{"compound": "HgBrCl", "space_group": "Cmc2_1, orthorhombic", "method": "DD-r²SCANH with spin-orbit coupling", "calculated energy band gap [eV]": 4.51}
{"compound": "TlPaF6", "space_group": "R-3", "method": "HSE06", "calculated energy band gap [eV]": 4.68}
{"compound": "YLaCaO4", "space_group": "Cmc2_1, orthorhombic", "method": "r2SCAN", "calculated energy band gap [eV]": 3.50}
{"compound": "Cu2CsICl2", "space_group": "Cmcm, orthorhombic", "method": "HSE06", "calculated energy band gap [eV]": 3.51}
{"compound": "YLaOSe2", "space_group": "P2_1/m, monoclinic", "system": "start: r²SCAN", "method": "GW (G₀W₀@r²SCAN)", "calculated energy band gap [eV]": 3.45}
{"compound": "Y3CHSe2", "space_group": "R3m, rhombohedral", "method": "DD-r²SCANH with spin-orbit coupling", "calculated energy band gap [eV]": 1.36}
{"compound": "K2Cl2O6", "space_group": "P2_1/m, monoclinic", "method": "r2SCAN", "calculated energy band gap [eV]": 3.69}
{"compound": "SrGeOS2", "space_group": "P2_12_12_1, orthorhombic", "experimental value": "band gap = 3.9 eV (298 K, UV-vis diffuse reflectance)", "method": "r2SCAN", "calculated energy band gap [eV]": 3.48}